Simulation summary

Al4P2AsSb (Pmm2, No. 25), -3% (010) biaxial strain by LDA -> average volume per atom 21.6 Å3/atom
Al2SnO5 (Cmcm, No. 63), +0.8% (001) biaxial strain by MACE-MPA-0 (machine-learned potential) -> strain energy 1.261 meV per atom, average in-plane stress (tensile positive) 2.215 GPa
cristobalite-type BPO4 (I-4, No. 82), -0.5% strain applied along the [110] axis by RPBE (remark: doubtful) -> directional harmonic mean hole mass ⟨1/mh*⟩⁻¹ 3.873 m_e
Ge2CO2 (I-4m2, No. 119), -2% (001) biaxial strain by HSE06@PBE -> calculated minimum direct band gap 2.852 eV
CuSe (P63/mmc) by PET-OMAD-S (machine-learned potential) (remark: doubtful: it includes the strain energy of another functional's geometry) -> enthalpy of formation -0.10 eV/atom; vs lab value: CuSe (α, P63/mmc): formation enthalpy = -39.5 kJ/mol (298.15 K, direct synthesis calorimetry)
Tl2SrPbI6 (C2/m, No. 12), -4.5% biaxial (001) strain at constant perpendicular cell length by PBEsol -> calculated minimum direct band gap 2.259 eV
InGaPSb (R3m, No. 160), fixed InGaAsSb cell by PBE -> mean nearest-neighbour (NN) spacing 2.557 angstrom, average distance from the P site to its 4 nearest neighbors 2.609 angstrom
FeGaO3 (R32, No. 155) by r²SCAN -> average volume per atom 9.9 Å3/atom
Co2Pd2Ni (R3m, No. 160) by EAM (force field) -> average volume per atom 12.8 Å3/atom
TiSSe, isolated sheet by PET-OMAD-S (machine-learned potential) (remark: without LO-TO splitting) -> top zone-centre optical mode 366 cm^-1
Mg2CdZnS4 (Pm) by HSE06@PBE -> calculated band gap 3.16 eV
MoSeTe, isolated sheet, uniaxially strained in-plane by -0.75%, normal to a shortest lattice vector by PBEsol -> average electron effective mass 0.63 m_e
Al7P6As (R3m, No. 160) by PET-MAD-S 1.6 (machine-learned potential) -> bulk elastic modulus 78 GPa
C40 TaGe2, +0.75% (0001) biaxial strain by CHGNet 0.3.0 (machine-learned potential) -> average volume per atom 16.5 Å3/atom; vs lab value: unstrained TaGe2 (P6222): volume = 15.79 Å³/atom (diffraction)
NiCo2As2Cl2 (Cm) by PBE -> enthalpy of formation -0.09 eV/atom
C14 TiFe2, +2.4% strain applied along the [0001] axis by SevenNet-l3i5 (machine-learned potential) -> average volume per atom 12.7 Å3/atom; vs lab value: unstrained TiFe2 (P63/mmc): volume = 13.00 Å³/atom (diffraction)